Simulation summary

Formula  Space group  Case  expt.  Theory  Theoretical minimum direct energy gap [eV]
8H-SiC  -  +2% biaxial strain parallel to (0001), zero out-of-plane strain  unstrained SiC (3C, F-43m): smallest direct gap 6.0 eV (298 K)  GFN1-xTB (tight binding)  2.837
Al₅P₄As  Imm2  -1% uniaxial strain parallel to [100]  -  HSE06@PBE  2.065
MgGeO2  P4mm  -  -  PBE0@PBE  3.457
fluorite TiO₂  Fm3̄m  -  TiO2 (anatase, I41/amd): smallest direct gap 3.5 eV  TPSS  2.079
SnPt2S2Te3Se  -  sheet, +2.4% uniaxial strain along a shortest lattice vector  -  PBE0@PBE  2.481
K6TaNbO16  C2  -  -  HSE06@PBE  5.333
PbSi₂C₃  P3m1  -  -  HSE06+D3(BJ)  2.001
In3GaSe2S2  P3m1  +3% biaxial strain in the (0001) plane, other dimensions held  -  PBE+D3(BJ)  0.186
In₂Ga₂SSe₃  P3m1  -  -  r2SCAN+D3(BJ)  1.076
SrAl₂HfO₆  P4/mmm  under an applied pressure of 10 GPa  -  HSE06@PBE  4.720
LaYS3  P3m1  +1.2% uniaxial strain along [0001]  unstrained LaYS3 (P21/m): band gap 2.0 eV (at an unstated temperature)  PBE  2.274
Ga₃AlN₄  Pm  -1.5% isotropic strain within the (001) plane  Ga3AlN4 (alloy, P63mc): band gap 3.95 eV (film, 106 nm, 300 K, spectroscopic ellipsometry)  PBE  2.322
defect chalcopyrite HgGa₂S₄  I4̄  +1.5% isotropic strain within the (001) plane  unstrained HgGa2S4 (thiogallate, I-4): smallest direct gap 2.84 eV (300 K, optical)  HSE06@PBE  2.637
K₂NaNb₃S₉  P3m1  -  -  PBEsol0  1.992
Hf₂ZrSe₆  -  two-dimensional structure, biaxial strain ε∥ = +3%  -  PBE0@PBE  3.065
GaAlO₃  R3c  -0.75% isotropic strain within the (0001) plane  GaAlO3 (alloy, R-3c): band gap 6.45 eV (film, XPS energy-loss onset)  r2SCAN  4.870
Ga2AlAs3  P3m1  -  -  HSE06@PBE  1.731
La₂I₃Br₃  P6̄  -3% isotropic strain within the (112̄0) plane  -  HSE06  3.521
Li₂TaNbO₆  R3̄  +2% uniaxial strain parallel to [11̄00]  -  HSE06@PBE  4.860
InGaAl2O6  Cm  -3% uniaxial strain along [100]  -  MS2  2.492
InAl₂BN₄  Pm  same cell size and shape as GaAl₂BN₄  -  PBEsol  2.582
Cr4S3Se3  R3  +0.8% uniaxial strain along [0001]  -  LAK  0.563
SnWO₅  I4mm  -  -  LDA  2.158
AlTaO4  C2/c  +2.25% biaxial strain in the (001) plane, other dimensions held  -  HSE06@PBE  5.276